1. C15 ZrMo2 (Fd-3m): EAM (force field) volume per atom 18 Å3/atom [measured: volume = 18.36 Å³/atom (diffraction)]
2. hcp Ag (P63/mmc), +0.5% biaxial strain in the (0001) plane: EAM (force field) volume per atom 17 Å3/atom [measured: unstrained Ag (P63/mmc): volume = 17.81 Å³/atom (diffraction)]
3. zinc-blende AlSb: DFT (PBEsol) volume per atom 29 Å3/atom [measured: volume = 28.86 Å³/atom (diffraction)]
4. LaB6 (Pm-3m): DFT (LDA) volume per atom 10 Å3/atom [measured: volume = 10.26 Å³/atom (diffraction)]
5. ScGa2AlN4 (Cmmm): DFT (PBEsol) volume per atom 10 Å3/atom
6. w-AlN, +1% (0001) biaxial strain: PET-OMAD-S (machine-learned potential) volume per atom 11 Å3/atom [measured: unstrained AlN (P63mc): volume = 10.43 Å³/atom (diffraction)]
7. BN (F-43m), at 16 GPa: WC volume per atom 6 Å3/atom [measured: BN (F-43m) at ambient pressure: volume = 5.91 Å³/atom (diffraction)]
8. ScAlN2 (C2/m): DFT (PBEsol) volume per atom 11 Å3/atom
9. NaYS2 (R-3m): DFT (PBEsol) volume per atom 22 Å3/atom [measured: volume = 22.49 Å³/atom (302 K, diffraction)]
10. MgTe (F-43m): DFT (PBEsol) volume per atom 33 Å3/atom [measured: MgTe (P63mc): volume = 32.42 Å³/atom (diffraction)]
11. Nb3Ag (Cmmm): DFT (PBE) volume per atom 18 Å3/atom
12. Lu (P63/mmc): DFT (LDA) volume per atom 26 Å3/atom [measured: volume = 29.69 Å³/atom (diffraction)]
13. B4 MgSe: DFT (PBEsol) volume per atom 26 Å3/atom
14. 3R-AgInO2, +1% (0001) biaxial strain: SCAN volume per atom 15 Å3/atom [measured: unstrained AgInO2 (R-3m): volume = 14.63 Å³/atom (diffraction)]
15. YCu (Pm-3m): DFT (PBEsol) volume per atom 20 Å3/atom
16. fluorite-type PtAl2: DFT (PBEsol) volume per atom 17 Å3/atom [measured: volume = 17.20 Å³/atom (diffraction)]
17. MgZn2S3 (P3m1): PET-OMAD-S (machine-learned potential) volume per atom 20 Å3/atom
18. NaPF6 (Fm-3m), +4.5% biaxial strain in the (001) plane: CHGNet 0.3.0 (machine-learned potential) volume per atom 17 Å3/atom [measured: unstrained NaPF6 (Fm-3m): volume = 13.79 Å³/atom (diffraction)]
19. rutile SnO2 (P42/mnm), Pnnm starting model: rigid-ion Morse (force field) volume per atom 12 Å3/atom [measured: volume = 11.91 Å³/atom (diffraction)]
20. CaF2 (Fm-3m), -1% biaxial strain in the (001) plane: DFT (PBE) volume per atom 14 Å3/atom [measured: unstrained CaF2 (Fm-3m): volume = 13.59 Å³/atom (298 K, diffraction)]
21. B2 ScCd (Pm-3m): PET-OMAD-S (machine-learned potential) volume per atom 21 Å3/atom
22. B20 PtAl (P213): DFT (PBEsol) volume per atom 14 Å3/atom
23. A15 V3Sn: DFT (r2SCAN) volume per atom 15 Å3/atom [measured: volume = 15.23 Å³/atom (diffraction)]
24. Pd3Cu3Sn2 (P-6m2): DFT (PBE) volume per atom 16 Å3/atom